hexagonal ZnS, uniaxial [11-20] strain of -0.8% by mTASK => theoretical electronic band gap 4.20 eV; vs observed: unstrained ZnS (2H, P63mc): band gap 3.91 eV (2 K, gap at Gamma)
ceria (CeO2) (Fm-3m), -1.6% biaxial strain in the (001) plane by DFT (PBEsol) => lowest zone-centre optic mode frequency (negative when imaginary) 295.8 cm^-1, mean κ_lat (T = 300 K) 19.96 W/m-K, lattice thermal conductivity perpendicular to the c axis at 300 K 20.12 W/m-K, lattice thermal conductivity parallel to c (300 K) 19.62 W/m-K, average lattice thermal conductivity of the isotopically pure crystal at 300 K 20.00 W/m-K; vs observed: unstrained CeO2 (Fm-3m): thermal conductivity 12.1 W/(m K) (ceramic, 99+% pure, density 7.0 g/cm3), thermal conductivity 12 W/(m K) (ceramic, 300 K), thermal conductivity 10.8 W/(m K) (300 K)
BaRhGa (P4/nmm) by r2SCAN meta-GGA => density of states within about 0.2 eV of the Fermi energy 0.243 states/eV per atom, G_Hill 17.79 GPa, VRH-averaged elastic modulus E 43.24 GPa, elastic stiffness c11 94.57 GPa, elastic stiffness c12 34.12 GPa, elastic stiffness c13 11.98 GPa
NaCl-type GaN by HSE06 hybrid DFT => lattice constant a 4.209 Å, calculated density 7.458 g/cm3, average distance from each atom to its closest neighbor 2.105 Å, min. N–1NN distance 2.105 Å, longest N bond length in the first coordination shell 2.105 Å; vs observed: GaN (zincblende, wurtzite): density 6.1 g/cm³ (300 K)
Al5C3N (P63mc) by vdW-DF3-opt2 => volume per atom 11.5 Å^3/atom; vs observed: volume 11.22 Å³/atom (diffraction)
Ba2Zn2OSe2F2 (I4/mmm) by DFT (PBEsol) => Debye temperature derived from elastic moduli 269.3 K
ordered BaZr0.5Ti0.5N2 (P4mm), +2.4% biaxial strain parallel to (001), zero out-of-plane strain by r2SCAN meta-GGA => energy relative to the unstrained structure 17.20 meV atom⁻¹, ⟨σ_∥⟩ (tension positive) 6.357 GPa
Sc4Fe3Ru (Im-3m) by DFT (PBEsol) => ScFe–ScRu mixing energy (Pm-3m endmembers as reference) 2.214 meV atom⁻¹, ν (Hill average) 0.333, isotropic aggregate V_P 5.318 km/s, polycrystalline shear wave velocity 2.663 km/s, Debye temperature derived from elastic moduli 359.7 K
TiMoS3Te (P3m1) by rVV10 => net spin moment 0.02 Bohr magnetons per atom
Na7SbO6 (R3) by DFT (PBEsol) => total (electronic + ionic) dielectric constant 9.3
Z phase (TaCrN) by r2SCAN meta-GGA => calculated density 12.40 g/cm3, average distance from each atom to its closest neighbor 2.099 Å, lattice constant a 2.996 Å, length of lattice vector c 7.371 Å, ⟨d⟩ from the Ta site to its 5 NNs 2.181 Å
Ir4CuAl3 (P4/mmm) by TM => density of states within about 0.2 eV of the Fermi energy 0.342 states/eV per atom
Y3LuB4 (Cm), +1.6% isotropic strain within the (001) plane by HSE06 hybrid DFT => theoretical electronic band gap 0.00 eV
WN2 (Fd-3m), +2.4% isotropic strain within the (001) plane by DFT-LDA => energy relative to the unstrained structure 9.059 meV atom⁻¹, ⟨σ_∥⟩ (tension positive) 2.560 GPa
NaAuS2 (Pmmm) by DFT (PBEsol) (remark: without LO-TO splitting) => ω_max(Γ) 332 cm^-1
Pb2CdSn3S6 (C2/m) by MS0 => formation energy from the elements -0.41 eV per atom